Simulation summary

Ti4O5N2 in P-1 by HSE06 → calculated least direct gap 2.83 eV
Al2SiO5 in R32 by r²SCAN → bulk modulus 193 GPa; vs expt.: Al2SiO5 (sillimanite, Pnma): bulk modulus 169 GPa
LiThSbO in P4/nmm by HSE06 → calculated least direct gap 0.83 eV
MgIn2GeP4 in I-42m by HSE06 → net magnetic moment 0.00 μB/atom
KAsP2O7 in P2_1/c by r²SCAN → bulk modulus 20 GPa
Cs3BiTe3 in Pnma, no spin by r2SCAN+rVV10 → density 4.60 g/cm³, cohesive energy 2.73 eV/atom
ruthenium monoboride in P6_3/mmc, (11-22) slab by r²SCAN → surface energy 2.45 J/m2
Cs2InSe2I in I-4m2 by HSE06 → calculated band gap 2.29 eV
CrB-type calcium monosilicide by r²SCAN → phonon-limited resistivity at 300 K 36.8 μΩ cm; vs expt.: resistivity 61.8 μΩ cm (CrB type, 300 K, four-point van der Pauw)
MgGeSb2 in I-42d, temperature: 900, bands: hse06, carriers: electrons, doping: 19 by perturbation theory (r2SCAN) → electronic permittivity, as AMSET was given it 13.0
HfZrOsPdSb2 in R3m, (11-20) slab by PBEsol → work function 4.11 eV
Zr2OsIrSb2 in P-4m2, (201) surface by r²SCAN → surface energy 1.65 J/m2
Rb2BiSbF8 in P21 by HSE06 → calculated band gap 5.36 eV
NiSnGe2O7 in P1 by r2SCAN+U → density 5.48 g/cm³, energy above competing phases 60 meV/atom
BeGa2O4 in Pnma, (121) slab by r²SCAN → surface energy 1.54 J/m2
Sr3Cr2Si3O12 in Ia-3d by r2SCAN+U → shear modulus 91 GPa, Young's modulus 227 GPa
Sr2TiTaO6 in Fm-3m by G0W0 from r2SCAN → narrowing of the bands at the Fermi level by G0W0 from r2SCAN 5 %, occupied bandwidth by G0W0 from r2SCAN 0.60 eV, quasiparticle weight Z at the Fermi level by G0W0 from r2SCAN 0.58
Sr2RuPbC24H24Cl8 in P-1 by r2SCAN+rVV10 → shear modulus 32 GPa, Young's modulus 78 GPa
CaNb2O4 in Pbcm by HSE06 → calculated band gap 2.16 eV
LiTmMgS3 in Imm2 by r2SCAN+rVV10 → bulk modulus 70 GPa
PaOs3B in P-6m2, (11-22) surface by r2SCAN+rVV10 → work function 4.35 eV
Pd2AgHg in I4/mmm, (112) slab by r²SCAN → work function 4.68 eV
Rb3PO4 in Pnma by r²SCAN → shear modulus 17 GPa, Young's modulus 45 GPa
TbGaF4 in Cm, (001) slab by r²SCAN (remark: may be polar) → surface energy 1.42 J/m2